DFT results

Ni5Co3Al8 in Pmmm
functional: SevenNet-l3i5 (machine-learned potential)
compression modulus: 164 GPa

monoclinic Sn3SO6 in #11
functional: HSE06@PBE
computed direct gap E_g,dir: 3.116 eV

Ge2SbGaTe5 in P3m1, -0.8% biaxial strain in the (0001) plane
functional: PBEsol
computed band gap E_g: 0.00 eV

trigonal TaNbN2 in #156
functional: LAK
remark: doubtful: it includes the strain energy of another functional's geometry
formation energy from the elements: -1.20 eV/atom

hexagonal TiTaC2 in #186
functional: SCAN
electronic density of states near the Fermi level (within about 0.2 eV): 0.413 states/eV per atom

cubic SrTiO3, under biaxial strain of +1.6% in the (110) plane
functional: rigid-ion Morse (force field)
volume: 12.3 A^3/atom
lab value: unstrained SrTiO3 (Pm-3m): volume 11.91 Å³/atom (diffraction)

HfZrGe2O8 in Pmmm, on the lattice of HfZrTi2O8
functional: r2SCAN
computed band gap E_g: 1.46 eV

monoclinic CuAl3 in #12, same cell size and shape as AgAl3
functional: PBE
electronic density of states near the Fermi level (within about 0.2 eV): 0.365 states/eV per atom

IrPtS2Te2 in Cm, +1.5% biaxial strain in the (001) plane
functional: PBE+D3(BJ)
maximum first-shell bond length around tellurium: 2.639 angstrom
strain perpendicular to the (001) plane: -1.375 %

PtS2, 2D slab, same cell size and shape as PtSe2
functional: PBE
IP: 6.24 eV

C15 ScIr2
functional: revPBE
computed band gap E_g: 0.00 eV
lab value: band gap 0 eV (C15, a metal, no gap)

orthorhombic In6Cr2SnO8 in #71
functional: r2SCAN
maximum atom-resolved spin moment: 3.650 Bohr magnetons

monoclinic Mg2Sc2AlGaO8 in #6, [100] axis strained uniaxially by +1.6%
functional: LDA
remark: doubtful
harmonic mean of the directional hole effective masses: 2.027 m₀

cubic In2Ge2O7 in #227
functional: HSE06@PBE
computed band gap E_g: 3.03 eV
lab value: In2Ge2O7 (C2/m): band gap 4.43 eV

Al2AsSb in R3m
functional: PBE+D3(BJ)
harmonic mean of the directional hole effective masses: 0.203 m₀
Voigt–Reuss–Hill shear modulus: 34.90 GPa
polycrystalline Young's modulus (Hill): 87.83 GPa
single-crystal elastic constant C11: 112.6 GPa
single-crystal elastic constant C12: 36.56 GPa

ScTaO4 in Cmmm
functional: SevenNet-0 (machine-learned potential)
Voigt–Reuss–Hill shear modulus: 81.04 GPa
polycrystalline Young's modulus (Hill): 211.1 GPa
ν_VRH: 0.303
polycrystalline longitudinal sound velocity: 6.611 km/s
polycrystalline transverse sound velocity: 3.517 km/s
elastic Debye temperature θ_D: 507.6 K

cubic Sc in #229
functional: r2SCAN
volume: 25.1 A^3/atom
lab value: Sc (P63/mmc): volume 24.81 Å³/atom (diffraction)

Cd3STe2 in Cm, at 1 GPa
functional: HSE06@PBE
computed band gap E_g: 1.00 eV

rhombohedral Ga2In2PSb3 in #160
functional: PBEsol
computed band gap E_g: 0.00 eV

Cu in Fm-3m
functional: GFN1-xTB (tight binding)
Voigt–Reuss–Hill shear modulus: 17.79 GPa
polycrystalline Young's modulus (Hill): 49.33 GPa
single-crystal elastic constant C11: 86.64 GPa
single-crystal elastic constant C12: 65.00 GPa
single-crystal elastic constant C44: 24.83 GPa
ν_VRH: 0.386
lab value: shear modulus 48.3 GPa (293 K, isotropic aggregate), Young's modulus 117 GPa (hard temper), C11 168.4 GPa (single crystal, 300 K, adiabatic), C12 121 GPa (fcc, single crystal, 298 K), C44 75.5 GPa (fcc, single crystal, 298 K), Poisson's ratio 0.343 (annealed)

tetragonal HfO2 in #137, strained +3% in shear between [001] and [100]
functional: PET-OMat-S (machine-learned potential)
remark: without LO-TO splitting
maximum zone-center phonon frequency (no LO-TO splitting): 661 cm^-1
lab value: unstrained HfO2 (P21/c): highest zone-centre phonon 773 cm⁻¹ (Raman scattering)

tetragonal TaAl3 in #139
functional: optB88-vdW
electronic density of states near the Fermi level (within about 0.2 eV): 0.403 states/eV per atom

chalcopyrite AgInSe2 in #122
functional: PBEsol
volume: 27.2 A^3/atom
lab value: volume 27.27 Å³/atom (diffraction)

orthorhombic Pb2SnTiO6 in #25
functional: PBE
volume: 13.8 A^3/atom

orthorhombic RbNa5S6 in #38, under biaxial strain of +3% in the (010) plane
functional: LDA
maximum first-shell bond length around sulfur: 2.150 angstrom
strain perpendicular to the (010) plane: -2.440 %

1T-SnSe2 in P-3m1
functional: HSE06@PBE
computed band gap E_g: 0.92 eV
lab value: band gap 1.0 eV (n-type)

Ti3Hf2C2N3 in Imm2
functional: MACE-MPA-0 (machine-learned potential)
Voigt–Reuss–Hill shear modulus: 179.4 GPa
polycrystalline Young's modulus (Hill): 441.9 GPa
ν_VRH: 0.232
polycrystalline longitudinal sound velocity: 7.657 km/s
polycrystalline transverse sound velocity: 4.525 km/s
elastic Debye temperature θ_D: 676.4 K

rhombohedral PbSiAs2 in #160
functional: PBE+D3(BJ)
formation energy from the elements: 0.15 eV/atom

orthorhombic W2MoGeSi5 in #42
functional: LDA
remark: doubtful
electronic density of states near the Fermi level (within about 0.2 eV): 0.095 states/eV per atom

tetragonal PbSnO3 in #99
functional: GW (G₀W₀@PBE)
computed band gap E_g: 2.89 eV
lab value: PbSnO3 (Fd-3m): band gap 2.8 eV (powder, UV-vis diffuse reflectance)

MgHgZn6S8 in P3m1
functional: PBEsol
volume: 20.3 A^3/atom

ScSi2TaO8 in I-4m2, +2% uniaxial strain along [001]
functional: PBE
strain averaged over the two transverse directions: -0.632 %